DFT results

Task: estimate the HSE06 result for bismuth tin selenide (Bi2Sn3Se6) [R-3m].
Answer: theoretical bandgap energy 0.48 eV

Task: estimate the the study of a defect (r2SCAN+rVV10, against HSE06's band edges) result for Si on S's site in AgGaTeS [Cc].
Answer: E_f(defect) at E_F = (E_V + E_C)/2 for the most favorable chemical potentials 2.53 eV

Q: What does r2SCAN give for Li3GdS3 [P-31m]?
A: The net magnetization is 0.00 μB per atom.

Q: What does r2SCAN give for titanium tantalum tin carbide (Ti7Ta8SnC16) [P-1]?
A: The net magnetization is 0.00 μB per atom.

Task: estimate the r2SCAN result for barium platinum silicide (Ba2PtSi3) [Fmmm].
Answer: theoretical density 6.00 g/cm3, formation energy with respect to competing phases 14 meV per atom, E_coh 4.71 eV atom⁻¹ and D(E_F) 0.54 per eV per atom

Task: estimate the r2SCAN+U result for sodium vanadium oxide (NaV2O4) [Pmmn] (remark: the magnetic order is undecided).
Answer: largest local moment 1.37 μ_B, saturation magnetisation μ_0M_s 0.42 T and energy change from FM to the most stable non-FM ordering 0.0 meV per magnetic atom

Task: estimate the r2SCAN result for strontium lanthanum iron oxide (Sr2LaFe3O9) [P-3m1].
Answer: largest local moment 3.53 μ_B, saturation magnetisation μ_0M_s 0.00 T and energy change from FM to the most stable non-FM ordering -37 meV per magnetic atom
Measurements on Sr2LaFe3O9 (phase not stated) find an ordered moment of 2.8 μB (for Fe, Fe5+ site, charge-ordered state, approximate, neutron diffraction).

Q: What does r2SCAN give for Cu1 H48 Mn8 Na7 Sr8 [Imm2]?
A: The cell volume per atom is 11.3 Å^3/atom.

Task: estimate the HSE06 result for Ge3 Li1 Sb1 Te5 [R3m].
Answer: theoretical bandgap energy 1.07 eV

Q: What does r2SCAN+rVV10 give for Ba1 Cu1 F1 Te1 [P21/m] (spin-unpolarized)?
A: The formation energy per atom is -2.17 eV atom⁻¹.

Task: estimate the PBEsol result for Zr3O2 [R-3c].
Answer: B_0 194 GPa

Task: estimate the r2SCAN result for the (103) surface plane of calcium rhodium silicide (CaRh2Si2) [I4/mmm].
Answer: work function 3.96 eV

Task: estimate the r2SCAN+rVV10 result for Ge2 O1 Sr6 [P21/c].
Answer: elongation ratio of the Wulff shape 1.04, flatness of the minimum-surface-energy crystal shape 1.08, largest {hkl} Wulff area fraction 28 %, average surface energy of the equilibrium crystal shape 0.61 J/m2, formation energy of a 5 nm nanoparticle -0.906 eV atom⁻¹ and sphericity (Wulff construction) 0.918

Task: estimate the r2SCAN+rVV10 result for the (021) surface plane of nickel vanadium oxide (NiV9O15) [P-1].
Answer: surface energy 1.61 J/m2

Q: What does r2SCAN give for lanthanum zirconium antimonide (LaZrSb) [P4/nmm]?
A: The cell volume per atom is 28.4 Å^3/atom.

Task: estimate the r2SCAN result for neutral V_Zn in calcium zinc oxide (Ca2ZnO3) [Cmc21].
Answer: vacancy-induced change in total magnetic moment 0.00 μ_B

Q: What does r2SCAN+rVV10 give for the (10-17) surface plane of lithium bismuth sulfide (LiBiS2) [R-3m]?
A: The surface energy is 0.46 J/m2.

Task: estimate the LDA result for hafnium zirconium nitride (Hf4Zr3N8) [C2/m].
Answer: net magnetization 0.00 μB per atom

Task: estimate the HSE06 result for As4 Si2 Sr3 [C2/c].
Answer: theoretical direct band gap 1.54 eV

Q: What does rev-vdW-DF2 give for B1 Te1 [R-3m]?
A: The theoretical density is 5.55 g/cm3 and the formation energy with respect to competing phases is 185 meV per atom.

Task: estimate the r2SCAN+rVV10 result for CrVO4-type InPO4 [Cmcm].
Answer: cell volume per atom 12.0 Å^3/atom
Experiment gives it a volume of 11.75 Å³/atom (diffraction).

Q: What does r2SCAN0 give for Ca7 Hg1 O16 [P1]?
A: The cell volume per atom is 12.4 Å^3/atom.

Task: estimate the r2SCAN result for gadolinium aluminum tantalum oxide (Gd3AlTa12O36) [Cm].
Answer: theoretical density 8.27 g/cm3, formation energy with respect to competing phases 52 meV per atom and E_coh 7.31 eV atom⁻¹

Q: What does r2SCAN+rVV10 give for rubidium palladium phosphide (Rb2PdP2) [Cmcm]?
A: The theoretical density is 4.00 g/cm3, the formation energy with respect to competing phases is -93 meV per atom and the E_coh is 3.26 eV atom⁻¹.

Task: estimate the r2SCAN result for the (010) surface plane of cadmium zinc selenide (Cd2ZnSe3) [Imm2].
Answer: surface energy 0.37 J/m2

Q: What does derived from HSE06, and from the study of doping limits (r2SCAN, against HSE06's band edges) give for β-MoSi2?
A: The width of the Fermi-level window between the doping limits is 2.04 eV.

Task: estimate the r2SCAN result for Ho5Pt2Te2 [Cmce] (remark: 4f moments left out).
Answer: net magnetization 0.00 μB per atom

Q: What does HSE06 give for PmAg3Te3 [R-3] (remark: 4f levels left out)?
A: The theoretical bandgap energy is 1.68 eV.

Task: estimate the r2SCAN result for Sc3InS6 [C2/c].
Answer: shear modulus G 35 GPa and tensile modulus 87 GPa

Task: estimate the r2SCAN result for the (10-2) surface plane of calcium bismuth selenide (CaBi2Se4) [P2/m].
Answer: valence band maximum below the vacuum level 5.21 eV

Q: What does r2SCAN give for Heusler Ni2HfAl?
A: The net magnetization is 0.00 μB per atom.

Q: What does r2SCAN (on a learned potential's structures, which DFT didn't relax again where its forces were small, with any size correction from that potential's own relaxations) give for LaAlGe2O7 [P21/c]?
A: The migration energy E_m of Cu_i along the easiest route is 0.885 eV.